DFT results

According to DSH, Se replacing O (site 1 of 3) in tetragonal Sr2SnO4 [P42/ncm, tetragonal] (site fraction 1/16) has a calculated widest band gap in the vicinity of the Fermi level of 4.294 eV and a calculated energy gap between occupied and unoccupied states of 4.294 eV. In the lab, undoped Sr2SnO4 (Cmce) shows an optical gap of 4.6 eV (roughly, at an unstated temperature, by optical absorption).
At the r2SCAN level, Sn replacing Pb in orthorhombic Na2PbI4 [Cmmm, orthorhombic] (25% Sn doping) shows a calculated widest band gap in the vicinity of the Fermi level of 2.813 eV and a calculated energy gap between occupied and unoccupied states of 2.813 eV.
At the DD-PBE0 level, Fr2NaTlCl6 [Fm-3m] (remark: doubtful) shows a calculated widest band gap in the vicinity of the Fermi level of 4.511 eV.
At the rMS-RPBEl level, a neutral As antisite on the In site in orthorhombic InAl3AsSb3 [Amm2, orthorhombic] (supercell of 32 atoms) shows a calculated widest band gap in the vicinity of the Fermi level of 0.549 eV and a calculated energy gap between occupied and unoccupied states of 0.549 eV.
At the HSE06 level, hexagonal WMoSSe3 [P-6m2, hexagonal] shows a calculated widest band gap in the vicinity of the Fermi level of 1.035 eV and a calculated energy gap between occupied and unoccupied states of 1.035 eV.
At the DSH level, a neutral missing O atom (site 1 of 5) in triclinic Ba2NiTe4O10Cl2 [P-1, triclinic] (supercell of 38 atoms) shows a calculated widest band gap in the vicinity of the Fermi level of 4.252 eV, a calculated energy gap between occupied and unoccupied states of 4.252 eV, a total spin moment per cell of 4 μB and a highest spin moment of any atom of 1.821 μB.
At the r2SCAN+D3(BJ) level, Si replacing Te (6-fold site) in rhombohedral Bi2Te3 [R-3m, rhombohedral] (site fraction 1/21) shows a calculated widest band gap in the vicinity of the Fermi level of 0.732 eV and a calculated energy gap between occupied and unoccupied states of 0.000 eV. In experiments on undoped Bi2Te3 (rhombohedral tetradymite, R-3m), the band gap is 0.17 eV.
According to MN15, baddeleyite-type TiO2 [P21/c, monoclinic] has a calculated widest band gap in the vicinity of the Fermi level of 5.657 eV and a calculated energy gap between occupied and unoccupied states of 5.657 eV. As measured, TiO2 (phase not stated) has a band gap of 3.0 eV (298 K).
At the DD-r2SCANH level, tetragonal CdIn2O4 [I41/amd, tetragonal] shows a calculated widest band gap in the vicinity of the Fermi level of 3.397 eV and a calculated energy gap between occupied and unoccupied states of 3.397 eV.
According to DSH, a neutral Te antisite on the S site in tetragonal Mg2STe [I-42d, tetragonal] (supercell of 32 atoms) has a calculated widest band gap in the vicinity of the Fermi level of 3.860 eV and a calculated energy gap between occupied and unoccupied states of 3.860 eV.
At the TASK level, YRhH6 [R-3m] shows a calculated widest band gap in the vicinity of the Fermi level of 1.894 eV and a calculated energy gap between occupied and unoccupied states of 1.894 eV.
At the HSE06 level, Mg replacing Li in tetragonal LiCdPSe4 [I-4, tetragonal] (site fraction 1/5) shows a calculated widest band gap in the vicinity of the Fermi level of 2.530 eV and a calculated energy gap between occupied and unoccupied states of 0.000 eV.
According to PBEsol, Ni replacing Si in chalcopyrite ZnSiAs2 (site fraction 1/10) has a calculated widest band gap in the vicinity of the Fermi level of 0.682 eV and a calculated energy gap between occupied and unoccupied states of 0.000 eV. In the lab, undoped ZnSiAs2 (chalcopyrite, I-42d) shows a band gap of 1.7 eV (300 K, direct).
At the PBEsol+D3(BJ) level, a neutral Al-on-As antisite (site 4 of 4) in Ga3Al2PAs4 [P1] (30-atom cell) shows a calculated widest band gap in the vicinity of the Fermi level of 0.586 eV and a calculated energy gap between occupied and unoccupied states of 0.000 eV.
At the HISS level, orthorhombic Cd4STe3 [Pmm2, orthorhombic] shows a calculated widest band gap in the vicinity of the Fermi level of 1.662 eV and a calculated energy gap between occupied and unoccupied states of 1.662 eV.
At the BLYP level, a neutral missing O atom (next to 2 Mg and 2 Zn) in monoclinic Mg2CdZn2O5 [C2, monoclinic] (supercell of 30 atoms) shows a calculated widest band gap in the vicinity of the Fermi level of 1.828 eV and a calculated energy gap between occupied and unoccupied states of 1.828 eV.
According to HSE06, N replacing As (next to 2 B) in orthorhombic In2GaBAs4 [Pmm2, orthorhombic] (site fraction 1/16) has a calculated widest band gap in the vicinity of the Fermi level of 0.610 eV.
According to HSE06, Hf replacing Y in triclinic Y2CoS2Te2O14 [P-1, triclinic] (site fraction 1/4) (remark: doubtful) has a calculated widest band gap in the vicinity of the Fermi level of 2.461 eV.
At the HSE06 level, InRhF6 [R-3] shows a calculated widest band gap in the vicinity of the Fermi level of 4.005 eV and a calculated energy gap between occupied and unoccupied states of 4.005 eV.
At the r2SCAN+rVV10 level, P replacing Se (site 4 of 4) in trigonal Ga3Se2S [P3m1, trigonal] (site fraction 1/12) shows a calculated widest band gap in the vicinity of the Fermi level of 0.857 eV and a calculated energy gap between occupied and unoccupied states of 0.000 eV.
At the DD-RSH-CAM level, Hf replacing Sc in orthorhombic Sc2CrSbO8 [Cmmm, orthorhombic] (site fraction 1/8) (remark: doubtful) shows a calculated widest band gap in the vicinity of the Fermi level of 0.983 eV.
According to r2SCAN+D3(BJ)-ATM, monoclinic Cu2HgSiS2Se2 [C2, monoclinic] has a calculated widest band gap in the vicinity of the Fermi level of 0.477 eV and a calculated energy gap between occupied and unoccupied states of 0.477 eV.
At the HSEsol+SOC level, Ag replacing Cu in tetragonal Cu2CdGeSe4 (site fraction 1/8) shows a calculated widest band gap in the vicinity of the Fermi level of 0.821 eV and a calculated energy gap between occupied and unoccupied states of 0.821 eV. Experiment gives undoped Cu2CdGeSe4 (α, stannite type, I-42m) a band gap of 1.2 eV.
At the HSE06 level, monoclinic Cd4ZnS5 [Cm, monoclinic] shows a calculated widest band gap in the vicinity of the Fermi level of 2.231 eV and a calculated energy gap between occupied and unoccupied states of 2.231 eV.
At the SOGGA11 level, W replacing Ta in tetragonal GaTaO4 [I41md, tetragonal] (site fraction 1/8) shows a calculated widest band gap in the vicinity of the Fermi level of 2.304 eV and a calculated energy gap between occupied and unoccupied states of 0.031 eV. As measured, undoped GaTaO4 (P2/c) has a band gap of 4.61 eV (powder, diffuse reflectance).
According to rMS-RPBEl, Se replacing vanadium in tetragonal LaVO4 (site fraction 1/8) has a calculated widest band gap in the vicinity of the Fermi level of 3.406 eV and a calculated energy gap between occupied and unoccupied states of 0.000 eV. In experiments on undoped LaVO4 (monoclinic monazite, P21/c), the band gap is 3.4 eV (powder, 300 K, diffuse reflectance).
According to HSE06+D3(BJ), Sn substituting for I in IOF3 [P212121] (25% Sn) has a calculated widest band gap in the vicinity of the Fermi level of 2.440 eV, a calculated energy gap between occupied and unoccupied states of 1.915 eV, a total spin moment per cell of 1 μB and a highest spin moment of any atom of 0.197 μB.
According to HSE06, a neutral missing P atom (site 2 of 6) in trigonal In4GaAlP6 [P3m1, trigonal] (supercell of 48 atoms) has a calculated widest band gap in the vicinity of the Fermi level of 0.326 eV and a calculated energy gap between occupied and unoccupied states of 0.000 eV.
According to DD-r2SCANH, monoclinic fergusonite LuNbO4 has a calculated widest band gap in the vicinity of the Fermi level of 6.125 eV and a calculated energy gap between occupied and unoccupied states of 6.125 eV.
According to HSE06, Au replacing Cu in wurtzite-stannite Cu2ZnSiS4 (12.5% Au doping) has a calculated widest band gap in the vicinity of the Fermi level of 2.521 eV and a calculated energy gap between occupied and unoccupied states of 2.521 eV. Measurements on undoped Cu2ZnSiS4 (orthorhombic, wurtzite-derived, Pmn21) find a band gap of 2.94 eV.
According to rVV10, F replacing O (site 2 of 3) in monoclinic GeS2O8 [C2/m, monoclinic] (site fraction 1/24) has a calculated widest band gap in the vicinity of the Fermi level of 1.913 eV and a calculated energy gap between occupied and unoccupied states of 0.280 eV.
At the rVV10 level, a neutral O interstitial in hexagonal ZrSSe [P63mc, hexagonal] (supercell of 24 atoms) shows a calculated widest band gap in the vicinity of the Fermi level of 0.692 eV and a calculated energy gap between occupied and unoccupied states of 0.692 eV. Experiment gives ZrSSe (P-3m1) a band gap of 1.46 eV (single crystal, n-type, approximate).